First-principles data

formula; symmetry; case; functional; remark; result; expt.
SrHfSe3 (strontium hafnium selenide); #221; -; DFT-PBEsol; -; ΔEf -1.43 eV atom⁻¹; -
Ba2YInSe5; Cmc21; -1% biaxial strain in the (001) plane; DFT-PBEsol; -; average volume per atom 28.6 A^3/atom; unstrained Ba2YInSe5 (Cmc21): volume 29.37 Å³/atom (153 K, diffraction)
Co2Ni2GeSi3; #6; -; MACE-MPA-0 (machine-learned potential); -; "VRH shear modulus G 80.83 GPa; Hill-averaged Young's modulus 210.0 GPa"; -
Cd2YCP; #99; -; PET-OMAD-S (machine-learned potential); -; ΔEf 0.00 eV atom⁻¹; -
BaCaHf2O6 (barium calcium hafnium oxide); #44; -; MACE-MPA-0 (machine-learned potential); without LO-TO splitting; highest optical phonon frequency at Γ 764 1/cm; -
WMo3Te8 (tungsten molybdenum telluride); #187; -; rVV10; -; "a-axis lattice constant 3.598 Å; unit-cell parameter c 28.47 Å; density ρ 7.765 g cm⁻³; mean NN distance 2.766 Å; shortest center-to-vertex distance in the Te coordination polyhedron 2.765 Å; longest Te–neighbour distance in the first coordination sphere 2.769 Å"; -
Y2Sc3AlN6 (yttrium scandium aluminum nitride); #8; -; PET-OMAD-S (machine-learned potential); -; bulk modulus B0 180 GPa; -
Hf6ReGa2 intermetallic; #189; -; DFT (LDA); -; density of electronic states g(E) within roughly 0.2 eV on either side of the Fermi level 1.014 states/eV per atom; -
Hf4ZrN5; Immm; +0.5% biaxial strain in the (001) plane; DFT-r2SCAN; -; "density of electronic states g(E) within roughly 0.2 eV on either side of the Fermi level 0.281 states/eV per atom; energy difference ΔE with respect to the unstrained lattice 0.857 meV per atom; average in-plane stress (tensile positive) 2.609 GPa"; -
SrZnRuO4 (strontium zinc ruthenium oxide); #107; -; DFT-PBE; doubtful: it includes the strain energy of another functional's geometry; ΔEf -1.38 eV atom⁻¹; -
MoTiCr2N4 (molybdenum titanium chromium nitride); #10; -; MACE-MPA-0 (machine-learned potential); -; ΔEf -0.69 eV atom⁻¹; -
TaNb intermetallic; #65; -; SevenNet-l3i5 (machine-learned potential); -; lowest ω_opt(Γ) (< 0 if imaginary) 99.62 1/cm; -
Au5Pd intermetallic; #155; -; DFT-PBE; -; average volume per atom 17.5 A^3/atom; -
Cd2SeTe; #115; -; HSE06@PBE; -; calculated bandgap energy 1.07 eV; -
SnSi4C7; #174; -; HSE06@PBE; -; calculated bandgap energy 0.76 eV; -
MgRuP2 (magnesium ruthenium phosphide); #160; -; DFT-PBEsol; -; Fermi-surface average of vF 3.551 10⁵ m/s; -
Al2AsSb; P-4m2; -; vdW-DF-cx; -; average volume per atom 26.5 A^3/atom; -
Ti2N2ClBr; -; 2D slab, on the lattice of Zr2N2ClBr; DFT-PBE; doubtful; CBM depth below vacuum 5.86 eV; -
PbVS3 (lead vanadium sulfide); #221; -; DFT-PBE; -; density of electronic states g(E) within roughly 0.2 eV on either side of the Fermi level 0.683 states/eV per atom; -
TaWS2Se2; P3m1; -; PBE+D3(BJ); -; "a-axis lattice constant 3.289 Å; unit-cell parameter c 12.34 Å; density ρ 8.428 g cm⁻³; mean NN distance 2.480 Å"; -
MgZn2O3 (magnesium zinc oxide); #36; +1% biaxial strain in the (010) plane; DFT-PBE; -; "energy difference ΔE with respect to the unstrained lattice 1.325 meV per atom; average in-plane stress (tensile positive) 1.795 GPa"; -
NaFeO2; C2/m; -1.5% biaxial strain in the (001) plane; DFT-PBE; -; "maximum atom-resolved spin moment 3.764 μ_B; energy difference ΔE with respect to the unstrained lattice 4.537 meV per atom; average in-plane stress (tensile positive) -4.320 GPa"; unstrained NaFeO2 (β, Pna21): ordered moment 4.2 μB (for Fe, 290 K)
lithiophilite (LiMnPO4); -; +2.4% biaxial strain in the (001) plane; DFT-PBE; -; "a-axis lattice constant 10.79 Å; cell parameter along the b axis 6.299 Å; unit-cell parameter c 4.714 Å; density ρ 3.252 g cm⁻³; mean NN distance 1.731 Å; shortest center-to-vertex distance in the P coordination polyhedron 1.540 Å"; "LiMnPO4 (Pnma): a = 10.46, b = 6.1, c = 4.744 Å (diffraction, on the paper's own axes); unstrained LiMnPO4 (lithiophilite, Pnma): density 3.34 g/cm³ (specific gravity)"
HgGeO3; #155; -3% biaxial strain in the (0001) plane; LAK; doubtful: the gap is so narrow that the bands may be crossed or inverted; calculated smallest direct gap 0.294 eV; -